## rock-salt AgCl, -1% (111) biaxial strain
DFT-PBE results
cell length a: 5.597 angstrom
density: 5.433 g/cm3
average nearest-neighbor distance ⟨dNN⟩: 2.798 angstrom
minimum first-shell distance around Ag: 2.798 angstrom
longest Ag bond length in the first coordination shell: 2.798 angstrom
ε⊥ (normal to the (111) plane): 1.498 %
experiment: unstrained AgCl (Fm-3m): a = 5.54 Å; unstrained AgCl (cerargyrite, Fm-3m): density = 5.6 g/cm³

## Gd₂O₂Se (#164), -0.75% strain applied along the [0001] axis
DFT-PBEsol results
cell length a: 3.860 angstrom
c: 6.763 angstrom
density: 8.098 g/cm3
average nearest-neighbor distance ⟨dNN⟩: 2.417 angstrom
minimum first-shell distance around O: 2.281 angstrom
longest O bond length in the first coordination shell: 2.301 angstrom
experiment: unstrained Gd2O2Se (P-3m1): a = 3.891, c = 6.883 Å (single crystal, single-crystal diffraction)